When the (11$\bar{2}$0) ScKO$_{2}$ surface [P6$_{3}$/mmc] (t$_{film}$ = 4.8 Å) is calculated with HSE12, the E$_{vac}$ − E$_{CBM}$ is 0.86 eV.
We ran LDA on a film with its surfaces parallel to the (100) planes of AuY (approximately 11 Å thick) and found that its D(E) averaged from about 0.2 eV below to about 0.2 eV above E$_{F}$ is 0.715 states/eV per atom.
We ran r²SCAN on Sn substituting for As in Cs2Al2As2O9 [P-1] (1 in 8) and found that its total spin magnetic moment of the cell is 1 μ_B and its largest on-site spin moment is 0.843 μ_B.
We ran HSE06 on the (100) surface of ScSbTe [I4/mmm] (4.1 Å film) (remark: doubtful: it includes the strain energy of another functional's geometry) and found that its surface energy σ is 0.26 J/m2.
We ran BEEF-vdW on the (001) Ni$_{7}$Co$_{4}$Fe surface [P$\bar{1}$] (t$_{film}$ = 18.0 Å) (remark: doubtful: it includes the strain energy of another functional's geometry) and found that its surface energy σ is 2.09 J/m2.
When the (100) NbCs$_{2}$SeCl$_{5}$ surface [I4mm] (t$_{film}$ = 14.6 Å) is calculated with PBEsol, the surface energy σ is 0.09 J/m2.
When the (010) Cu$_{2}$BaP$_{4}$ surface [Fddd] (t$_{film}$ = 10.0 Å) is calculated with PBEsol, the WF is 3.79 eV.
We ran HSE06 on N incorporated on the S sublattice in ordered Cd$_{0.25}$Zn$_{0.75}$S$_{0.5}$Se$_{0.5}$ [P$\bar{4}$m2] (substitution level 1/8) and found that its energy of substitution is 4.32 eV.
We ran r²SCAN on As incorporated on the S sublattice (site 1 of 5) in Zn$_{5}$CdS$_{5}$Se [Cm] (substitution level 1/15) (remark: doubtful: the moment doesn't fit the electron count, so bands are partly filled on this k-mesh) and found that its computed largest gap near E$_{F}$ is 1.295 eV and its computed ε(lowest unoccupied) − ε(highest occupied) is 0.000 eV.
When a sheet of InCrS3 [Cmc21] (2 layers) is calculated with rVV10, the magnetic moment is 0.60 μB per atom.
We ran r²SCAN on HfRuNiZn [Pmmm] and found that its D(E) averaged from about 0.4 eV below to about 0.4 eV above E$_{F}$ is 0.243 states/eV per atom.
We ran rVV10 on a two-dimensional crystal of monoclinic VTe$_{2}$ (1L) and found that its magnetic moment is 0.38 μB per atom.
When the (100) surface of Hf5NbIn2 [I4/mmm] (6.5 Å film) is calculated with r²SCAN, the WF is 4.05 eV.
When Si incorporated on the Al sublattice (next to 6 Al, 2 Mo, 2 Rh and 2 W) in Al$_{5}$RhMoW [P4/mmm] (substitution level 1/20) is calculated with optB86b-vdW (remark: doubtful: it includes the strain energy of another functional's geometry), the energy of substitution is 0.06 eV.
When Mo substituting for Al in B2 RhAl [Pm-3m] (1 in 16) is calculated with r²SCAN, the unit cell dimension a is 2.992 Å, the ⟨d⟩ from the doped site to its 8 NNs is 2.632 Å and the volumetric strain based on volume per atom is 1.475 %.
We ran PET-MAD-S 1.6 (machine-learned potential) on AgYMg$_{4}$ [Pmma] and found that its compression modulus is 47 GPa.
We ran r2SCAN+rVV10 on the (100) surface of KNa2VO4 [I-42m] (5.7 Å film) and found that its ionization potential (IP) is 6.31 eV.
We ran PBEsol on Ga substituting for Si (site 1 of 2) in LaYRh4Si4 [Cmmm] (1 in 12) and found that its D(E) averaged from about 0.4 eV below to about 0.4 eV above E$_{F}$ is 0.471 states/eV per atom.
When Ag$_{5}$ZrMg$_{4}$ [P4/mmm] is calculated with PBEsol, the compression modulus is 79 GPa.
We ran vdW-DF-C09 on the (11$\bar{2}$0) NiCoIn$_{2}$Sb$_{2}$ surface [R3m] (t$_{film}$ = 6.5 Å) and found that its D(E) averaged from about 0.2 eV below to about 0.2 eV above E$_{F}$ is 0.780 states/eV per atom.
We ran MACE-MPA-0 (machine-learned potential) on Ga incorporated on the Ge sublattice (site 3 of 3) in NiCo$_{7}$SiGe$_{3}$ [Pm] (substitution level 1/6) and found that its energy of substitution is 0.13 eV.
When a film with its surfaces parallel to the (100) planes of Au$_{8}$Pd$_{2}$Y (film thickness ~7 Å, plane indexed on the ordered lattice, Li replacing the outermost Au atoms) is calculated with HISS (remark: doubtful), the D(E) averaged from about 0.2 eV below to about 0.2 eV above E$_{F}$ is 0.322 states/eV per atom.
When ordered PuSb$_{0.25}$P$_{0.75}$ [Pm$\bar{3}$m] is calculated with MGGAC, the magnetic moment is 2.45 μB per atom.
In experiments on undoped TaLiO3 (R3c), the band gap is 4.64 eV (optical absorption edge). We ran HSE06 on Nb incorporated on the Li sublattice in LiNbO3-type TaLiO$_{3}$ (substitution level 1/8) and found that its computed largest gap near E$_{F}$ is 3.241 eV, its computed ε(lowest unoccupied) − ε(highest occupied) is 1.091 eV, its total spin magnetic moment of the cell is 2 μ_B and its largest on-site spin moment is 1.156 μ_B.